Calculated properties

When LiO2Sc (space group P6_3/mmc, hexagonal) is calculated with DFT-PBEsol, the mean electronic relative permittivity is 3.769, the long-wavelength refractive index (mean over directions) is 1.941 and the birefringence (extraordinary less ordinary index) is -0.296.

We ran DFT-PBEsol on HfSe3Sr (space group I4/mcm, tetragonal) (remark: doubtful) and found that its mean electronic relative permittivity is 12.14 and its long-wavelength refractive index (mean over directions) is 3.485.

When N8SiSn5 (space group R-3m, rhombohedral) is calculated with AK13 (remark: doubtful), the mean electronic relative permittivity is 6.890 and the long-wavelength refractive index (mean over directions) is 2.625.

We ran DFT-PBEsol on Al2Cd3P4 (space group C2/c, monoclinic) (remark: doubtful) and found that its mean electronic relative permittivity is 12.50 and its long-wavelength refractive index (mean over directions) is 3.535.

We ran DFT-PBEsol on AsBa2BiO6 (space group Fm-3m, cubic) and found that its mean electronic relative permittivity is 5.859, its long-wavelength refractive index (mean over directions) is 2.421 and its birefringence (extraordinary less ordinary index) is 0.000.

We ran DFT-PBEsol on CsMg2Cd2As3 (space group Pmmm) (remark: doubtful) and found that its mean electronic relative permittivity is 10.74 and its long-wavelength refractive index (mean over directions) is 3.277.

We ran DFT-PBEsol on Na3SiTe3 (space group C2/m, monoclinic) and found that its mean electronic relative permittivity is 6.625, its long-wavelength refractive index (mean over directions) is 2.574 and its lowest optical phonon at the zone centre (negative if imaginary) is -25.35 cm⁻¹.

When HgKSe (space group C2/m, monoclinic) (with the lattice vectors of KHgS) is calculated with DFT-PBEsol (remark: doubtful), the mean electronic relative permittivity is 7.442 and the long-wavelength refractive index (mean over directions) is 2.728.

We ran DFT-PBEsol on BiKSn (space group P6_3mc, hexagonal) (remark: doubtful) and found that its mean electronic relative permittivity is 16.74 and its long-wavelength refractive index (mean over directions) is 4.091.

We ran DFT-PBEsol on Rb2ZnSnTe4 (space group I-42m) (remark: doubtful) and found that its mean electronic relative permittivity is 8.135 and its long-wavelength refractive index (mean over directions) is 2.852.

When AgNCO (space group R3m) is calculated with DFT (LDA), the mean electronic relative permittivity is 3.470, the long-wavelength refractive index (mean over directions) is 1.863 and the birefringence (extraordinary less ordinary index) is 0.402.

When Al5As3PSb (space group Imm2, orthorhombic) is calculated with DFT-PBEsol (remark: doubtful), the mean electronic relative permittivity is 9.873 and the long-wavelength refractive index (mean over directions) is 3.142.

When Al2InN4Y (space group P3m1, trigonal) ((0001) in-plane biaxial strain of -1.5%) is calculated with AK13, the mean electronic relative permittivity is 5.253 and the long-wavelength refractive index (mean over directions) is 2.292.

We ran DFT-PBEsol on Cs2O2Pd (space group Immm, orthorhombic) (remark: doubtful) and found that its mean electronic relative permittivity is 5.630 and its long-wavelength refractive index (mean over directions) is 2.373.

When Sn2SrTe3 (space group Immm, orthorhombic) is calculated with EV93 (remark: doubtful), the mean electronic relative permittivity is 20.09 and the long-wavelength refractive index (mean over directions) is 4.482.

We ran DFT-PBEsol on orthorhombic AlKO2 ((001) in-plane biaxial strain of +1.6%) and found that its mean electronic relative permittivity is 2.755 and its long-wavelength refractive index (mean over directions) is 1.660. Experiment gives unstrained AlKO2 (Pbca) a refractive index of 1.603 (at 589 nm).

When MgNa2SSe3Sn (space group Cm, monoclinic) is calculated with DFT-PBEsol (remark: doubtful), the mean electronic relative permittivity is 4.668 and the long-wavelength refractive index (mean over directions) is 2.161.

We ran DFT-PBEsol on Cd6S5Te (space group P31m, trigonal) (remark: doubtful) and found that its mean electronic relative permittivity is 6.819 and its long-wavelength refractive index (mean over directions) is 2.611.

We ran DFT (LDA) on Al2InN4Sc (space group P3m1, trigonal) (-3% uniaxial deformation along [0001]) and found that its mean electronic relative permittivity is 5.883 and its long-wavelength refractive index (mean over directions) is 2.426.

We ran DFT-PBEsol on Cl6K2Pt (space group P4/mnc, tetragonal) and found that its mean electronic relative permittivity is 3.453 and its long-wavelength refractive index (mean over directions) is 1.858. As measured, Cl6K2Pt (Fm-3m) has a refractive index of 1.827 (at 577 nm, 298 K).

We ran HLE16 on AgH4Tl3 (space group Imm2, orthorhombic) and found that its mean electronic relative permittivity is 7.797 and its long-wavelength refractive index (mean over directions) is 2.792.

When GeMg6O8 (space group Fm-3m, cubic) is calculated with BLYP, the mean electronic relative permittivity is 3.009, the long-wavelength refractive index (mean over directions) is 1.735 and the birefringence (extraordinary less ordinary index) is 0.000.

When SeZn (space group P6_3mc, hexagonal) (-1.6% uniaxial deformation along [11-20]) is calculated with DFT-PBEsol (remark: doubtful), the mean electronic relative permittivity is 7.401 and the long-wavelength refractive index (mean over directions) is 2.720. Measurements on unstrained SeZn (F-43m) find an electronic permittivity of 5.7 and a refractive index of 2.6138 (polycrystal, at 600 nm, 293 K).

We ran DFT-PBEsol on Ag2Se3Si (space group Cmc2_1, orthorhombic) (remark: doubtful) and found that its mean electronic relative permittivity is 9.901 and its long-wavelength refractive index (mean over directions) is 3.147.

We ran DFT-PBEsol on Cu2CdSiS2Se2 (space group Fmm2) (remark: doubtful) and found that its mean electronic relative permittivity is 9.028 and its long-wavelength refractive index (mean over directions) is 3.005.

When BiRb2SbSn2 (space group P3m1, trigonal) is calculated with DFT-PBEsol (remark: doubtful), the mean electronic relative permittivity is 14.56 and the long-wavelength refractive index (mean over directions) is 3.816.

When Mg3Se2Te (space group Immm, orthorhombic) is calculated with DFT-PBEsol (remark: doubtful), the mean electronic relative permittivity is 7.460 and the long-wavelength refractive index (mean over directions) is 2.731.

We ran DFT-PBEsol on BeCd3SSe3 (space group P3m1, trigonal) (remark: doubtful) and found that its mean electronic relative permittivity is 7.265 and its long-wavelength refractive index (mean over directions) is 2.695.

When Cl3CsNa2 (space group P-3m1, trigonal) is calculated with AK13, the mean electronic relative permittivity is 2.173, the long-wavelength refractive index (mean over directions) is 1.474 and the birefringence (extraordinary less ordinary index) is 0.019.

When alpha-Li3N (ε_biax = +2.4% in the (0001) plane, all other strains zero) is calculated with DFT (LDA), the mean electronic relative permittivity is 5.760 and the long-wavelength refractive index (mean over directions) is 2.400. In the lab, unstrained Li3N (P6/mmm) shows a refractive index of 2.12 (at 589 nm).

When AlCaIrTi (space group F-43m, cubic) is calculated with N12 (remark: doubtful), the mean electronic relative permittivity is 26.05 and the long-wavelength refractive index (mean over directions) is 5.104.

We ran GAM on AlAs2Ga2P (space group P3m1, trigonal) (remark: doubtful) and found that its mean electronic relative permittivity is 10.83 and its long-wavelength refractive index (mean over directions) is 3.291.